Cu2S3SiTeZn [P1, #1] by DFT-PBEsol => formation energy per atom -0.44 eV/atom
GeRu3 [Fm-3m, #225] by DFT-r2SCAN (remark: doubtful) => volume per atom 14.1 A^3/atom
Bi4CoP4Rh3 [P1, #1], -3% biaxial strain in the (100) plane by DFT-r2SCAN (remark: doubtful: the average over energy may be far from the value at the Fermi level itself, and can even change the other way) => DOS within ~0.4 eV of EF 0.193 states/eV per atom
CuPd7 [I4/mmm, #139] by DFT-PBEsol => volume per atom 14.2 A^3/atom
Cd4O5Zn [R3m, #160], at 4 GPa by DFT-HSE06 => theoretical lowest direct bandgap 1.049 eV, median optical excitation energy 5.060 eV; vs measured: Cd0.8Zn0.2O (alloy, Fm-3m): optical gap 2.52 eV (film, Optical gap)
BaCa5O6 [C2/m, #12] by MACE-MPA-0 (machine-learned potential) => volume per atom 15.4 A^3/atom
Fe [Fm-3m, #225], +2.4% shear strain between [001] and [110] by DFT-PBEsol => DOS within ~0.2 eV of EF 1.592 states/eV per atom, average band velocity magnitude at EF 3.832 10⁵ m/s, degree of spin polarisation around EF -8.54 %, maximum local spin moment 0.485 Bohr magnetons, strain energy Es 5.181 meV per atom, τ 6.447 GPa; vs measured: unstrained Fe (γ, Fm-3m): ordered moment 0.7 μB (for Fe, neutron diffraction)
Ge3H3O6Sc [R3m, #160] by WC (remark: doubtful) => reciprocal of the direction-averaged inverse hole effective mass 3.863 m₀
Pt2Se5TeZr [Cm, #8] by DFT-HSE06 (remark: doubtful: it includes the strain energy of another functional's geometry) => formation energy per atom -0.75 eV/atom
Ir2Sn2SeS [Pc], +2.4% biaxial strain in the (010) plane, other dimensions held by DFT-PBEsol => theoretical Eg 0.54 eV
GaNOZn [Pca2_1, #29], +1.5% uniaxial strain along [100] by DFT-HSE06 => theoretical Eg 2.62 eV
O6OsRe, sheet by DFT-PBEsol (remark: doubtful) => workfunction 6.00 eV
O9Pb3TaTi2 [P-3m1, #164] by SCAN (remark: doubtful: it includes the strain energy of another functional's geometry) => formation energy per atom -2.48 eV/atom
XA-type CoFe2Si by DFT-r2SCAN => formation energy per atom -0.32 eV/atom
As4Ca3Hg2 [C2/m, #12] by DFT-r2SCAN => Debye temperature from elastic wave velocities 233.0 K
BaO5SrY2 [P-1, #2], P-1 order with 100% unlike pairs by DFT-r2SCAN => volume per atom 16.7 A^3/atom
FeI3In [C2/m, #12] by DFT-HSE06 => maximum local spin moment 3.525 Bohr magnetons
MnPdPtO6 [P-31c], no spin by DFT-PBEsol (remark: doubtful: it includes the strain energy of another functional's geometry) => energy referenced to the solution from a ferromagnetic initial guess 1433 meV per Mn atom
MnNi2Pt2Ru [P2/m, #10] by DFT-PBEsol => formation energy per atom -0.06 eV/atom
MgSe2Zn [Pmc2_1, #26] by PET-OMAD-S (machine-learned potential) => volume per atom 24.3 A^3/atom
CsAuHgTe2 [Cmme] by DFT-r2SCAN => bulk modulus B0 16 GPa
In2Ga2STe5 [Cm], +3% biaxial strain in the (100) plane by DFT-HSE06 => distance from S to its farthest first-shell neighbor 2.603 angstrom, lattice strain perpendicular to the (100) planes -0.847 %
HfS8SnTi2 [P3m1, #156] by r²SCAN+rVV10 => cell length a 3.539 angstrom, unit-cell edge length c 23.60 angstrom, density ρ 4.213 g/cm3, average nearest-neighbour interatomic distance 2.490 angstrom
FHHgO [Pmn2_1, #31], on the lattice of HCdOF by QSGW => theoretical Eg 3.17 eV